* CrTiHf₂N₄ (#164), 1/1 SL: DFT (PBE) volume 10.9 Å³ per atom
* CuAu-ordered Ga2AsP (P-4m2), 1 + 1 superlattice: DFT-LDA volume 21.2 Å³ per atom
* ZnHgSeS (#160), 1/1 SL: PBEsol+D3 volume 23.6 Å³ per atom
* TiHfSe₂Te₂ (#156): DFT-LDA (remark: doubtful: it includes the strain energy of another functional's geometry) formation energy -0.98 eV per atom
* WSTe, sheet: PBE+D3(BJ) calculated band gap 1.33 eV
* hexagonal NiMnSi: RPBE net magnetic moment 0.79 μB per atom [experiment: NiMnSi (Pnma): net moment 0.873 μB/atom]
* Sb₂Se₂Te, sheet, 2L, θ = 180°, Se atop Te: PBE+D3(BJ) binding energy of the two layers 0.396 J/m²
* SnO₂, sheet: HSEsol calculated smallest direct gap 4.736 eV